DFT results

Pt₂Co₃ (C2/m, No. 12) (cell parameters taken from Co₃Ni₂) was studied in GGA-PBEsol, where its average DOS within approximately ±0.2 eV of the Fermi level equals 1.259 states/eV per atom, its spin polarization near the Fermi level equals 0.17 % and its largest local spin magnetic moment μ_spin equals 1.325 μ_B.

antiperovskite InSc₃C (Pm3̄m, No. 221) was studied in GGA-PBEsol (remark: doubtful), where its average DOS within approximately ±0.2 eV of the Fermi level equals 0.150 states/eV per atom.

Within PBEsol+U, CuGeO₂ (P4/nmm, No. 129) (external pressure of 7.5 GPa) is found to have an average DOS within approximately ±0.2 eV of the Fermi level of 0.300 states/eV per atom.

Si₅C₃ (R3m, No. 160) (external pressure of 3 GPa) was studied in PBE+D3(BJ), where its average DOS within approximately ±0.2 eV of the Fermi level equals 0.288 states/eV per atom.

MoWN₂ (P6₃/mmc, No. 194) ((0001) in-plane biaxial strain of -0.8%) was studied in GGA-PBEsol, where its average DOS within approximately ±0.2 eV of the Fermi level equals 0.339 states/eV per atom, its energy difference ΔE with respect to the unstrained lattice equals 3.111 meV atom⁻¹ and its ⟨σ∥⟩ (tension positive) equals -6.403 GPa.

AuScGe (P6₃mc, No. 186) ((112̄0) in-plane biaxial strain of +1%) was studied in r²SCAN (remark: doubtful: the average over energy may be far from the value at the Fermi level itself, and can even change the other way), where its average DOS within approximately ±0.2 eV of the Fermi level equals 0.325 states/eV per atom.

hcp aluminum (P6₃/mmc, No. 194) was studied in SCAN, where its average DOS within approximately ±0.2 eV of the Fermi level equals 0.409 states/eV per atom and its Fermi-surface average of vF equals 15.22 10⁵ m/s.

shandite Sn₂Ni₃S₂ (external pressure of 10 GPa) was studied in rev-vdW-DF2, where its average DOS within approximately ±0.2 eV of the Fermi level equals 0.501 states/eV per atom.

Within GGA-PBEsol, ZrHfN₂ (P4/mmm, No. 123) (+1% strain applied along the [100] axis) is found to have an average DOS within approximately ±0.2 eV of the Fermi level of 0.306 states/eV per atom, a Fermi-surface average of vF of 10.14 10⁵ m/s, an energy difference ΔE with respect to the unstrained lattice of 1.232 meV atom⁻¹ and a uniaxial normal stress (compression negative) of 3.493 GPa.

Experimentally, Mo (Im-3m) has a product of resistivity and mean free path of 7.7 10⁻¹⁶ Ω m² (film, 295 K, by Fuchs' model, Fuchs-Sondheimer fit of resistivity against thickness). Experimentally, Mo (Im-3m) at ambient pressure has a plasma energy of 7.46 eV (by Drude fit to optical constants). Within r2SCAN+rVV10, Mo (Im-3m) (at 5 GPa) is found to have an average DOS within approximately ±0.2 eV of the Fermi level of 0.554 states/eV per atom, a Fermi-surface average of vF of 8.557 10⁵ m/s, a polarization-averaged intraband plasma energy of 8.857 eV and an orientationally averaged ρλ figure of merit of 6.108 10⁻¹⁶ Ω m².

Within GGA-PBEsol, AgTi₃ (Pm3̄m, No. 221) ((001) in-plane biaxial strain of +2%) is found to have an average DOS within approximately ±0.2 eV of the Fermi level of 1.880 states/eV per atom and a Fermi-surface average of vF of 1.540 10⁵ m/s.

Within r2SCAN+D3(BJ), hafnium trichloride (P6₃/mcm, No. 193) (external pressure of 2 GPa) (remark: doubtful) is found to have an average DOS within approximately ±0.2 eV of the Fermi level of 0.300 states/eV per atom.

As measured, unstrained FeCo (CuZn type, Pm-3m) has an ordered moment of 3 μB (for Fe, ordered state). Within r²SCAN, B2 FeCo (+2% strain applied along the [111] axis) is found to have an average DOS within approximately ±0.2 eV of the Fermi level of 0.372 states/eV per atom, a Fermi-surface average of vF of 6.136 10⁵ m/s, a spin polarization near the Fermi level of -31.74 % and a largest local spin magnetic moment μ_spin of 3.005 μ_B.

Within GGA-PBE, WMoCo6 (P4/mmm) is found to have an average DOS within approximately ±0.2 eV of the Fermi level of 0.723 states/eV per atom, a spin polarization near the Fermi level of -12.58 % and a largest local spin magnetic moment μ_spin of 0.340 μ_B.

WNbAsP₃ (Cm, No. 8) ((001) in-plane biaxial strain of -1.2%) was studied in rev-vdW-DF2, where its average DOS within approximately ±0.2 eV of the Fermi level equals 0.400 states/eV per atom, its energy difference ΔE with respect to the unstrained lattice equals 3.794 meV atom⁻¹ and its ⟨σ∥⟩ (tension positive) equals -3.488 GPa.

SnVS₄ (Cmmm, No. 65) (external pressure of 3 GPa) was studied in GGA-PBE, where its average DOS within approximately ±0.2 eV of the Fermi level equals 0.336 states/eV per atom, its spin polarization near the Fermi level equals 65.09 % and its largest local spin magnetic moment μ_spin equals 1.078 μ_B.

TiOTe (P3m1) was studied in GGA-PBEsol, where its average DOS within approximately ±0.2 eV of the Fermi level equals 0.668 states/eV per atom and its Fermi-surface average of vF equals 1.984 10⁵ m/s.

A sheet of MoSnS2Te2 (on the lattice of MoReS2Te2) was studied in GGA-PBE, where its average DOS within approximately ±0.2 eV of the Fermi level equals 0.450 states/eV per atom.

In experiments on Fe0.5Ni0.5 (alloy, Fm-3m), the ordered moment is 2.54 μB (single crystal, for Fe, 300 K, disordered, neutron scattering). Within r²SCAN, NiFe (R3̄m, No. 166) is found to have an average DOS within approximately ±0.2 eV of the Fermi level of 0.817 states/eV per atom, a Fermi-surface average of vF of 3.827 10⁵ m/s, a spin polarization near the Fermi level of -68.60 % and a largest local spin magnetic moment μ_spin of 2.771 μ_B.

HfZr₂CN₂ (I4/mmm, No. 139) (cell parameters taken from Ti₂HfCN₂) was studied in AM05, where its average DOS within approximately ±0.2 eV of the Fermi level equals 0.234 states/eV per atom.

Mn3Fe3Ni4 (P4/mmm) (+1.2% uniaxial strain along [110]) was studied in GGA-PBEsol (remark: doubtful), where its average DOS within approximately ±0.2 eV of the Fermi level equals 1.172 states/eV per atom, its spin polarization near the Fermi level equals 32.19 %, its largest local spin magnetic moment μ_spin equals 2.478 μ_B, its energy difference ΔE with respect to the unstrained lattice equals 0.861 meV atom⁻¹ and its uniaxial normal stress (compression negative) equals 2.163 GPa.

Within GGA-PBE, a two-dimensional (2D) nanosheet of Sn₂ZrTe₆ is found to have an average DOS within approximately ±0.2 eV of the Fermi level of 0.382 states/eV per atom.

B20 nickel monosilicide (P2₁3, No. 198) was studied in AM05, where its average DOS within approximately ±0.2 eV of the Fermi level equals 0.325 states/eV per atom.

Within GGA-PBEsol, InLi₃ (Fm3̄m, No. 225) is found to have an average DOS within approximately ±0.2 eV of the Fermi level of 0.394 states/eV per atom, a Fermi-surface average of vF of 8.527 10⁵ m/s, a polycrystalline shear modulus in the Voigt-Reuss-Hill approximation of 15.59 GPa, a Young's modulus (Voigt–Reuss–Hill average) of 39.18 GPa, a second-order elastic constant C11 of 35.04 GPa and a second-order elastic constant C12 of 22.74 GPa.

Zr₂TaN₃ (I4/mmm, No. 139) (+4.5% strain along [100], no Poisson relaxation) was studied in r2SCAN+rVV10, where its average DOS within approximately ±0.2 eV of the Fermi level equals 0.385 states/eV per atom.

Ni₄PtCo₂Fe (P4mm, No. 99) was studied in r²SCAN, where its average DOS within approximately ±0.2 eV of the Fermi level equals 0.813 states/eV per atom, its spin polarization near the Fermi level equals -60.29 % and its largest local spin magnetic moment μ_spin equals 3.051 μ_B.

PbSi4C4Sn (P3m1) was studied in rev-vdW-DF2, where its average DOS within approximately ±0.2 eV of the Fermi level equals 0.185 states/eV per atom.

Within r²SCAN, a sheet of IrAsI (+3% biaxial strain in its plane) is found to have an average DOS within approximately ±0.2 eV of the Fermi level of 0.719 states/eV per atom.

Within PW91, Zr₂Hf₃C₂N₃ (R3m, No. 160) is found to have an average DOS within approximately ±0.2 eV of the Fermi level of 0.238 states/eV per atom.

Al₂AgCo (P4/mmm, No. 123) ((001) in-plane biaxial strain of -3.6%) was studied in r²SCAN, where its average DOS within approximately ±0.2 eV of the Fermi level equals 0.295 states/eV per atom, its Fermi-surface average of vF equals 7.480 10⁵ m/s, its spin polarization near the Fermi level equals 35.05 % and its largest local spin magnetic moment μ_spin equals 0.530 μ_B.

fluorite-type titanium hydride was studied in LDA, where its average DOS within approximately ±0.2 eV of the Fermi level equals 0.554 states/eV per atom and its Fermi-surface average of vF equals 1.973 10⁵ m/s.

tantalum nitride (P6₃/mmc, No. 194) was studied in AM05, where its average DOS within approximately ±0.2 eV of the Fermi level equals 0.216 states/eV per atom.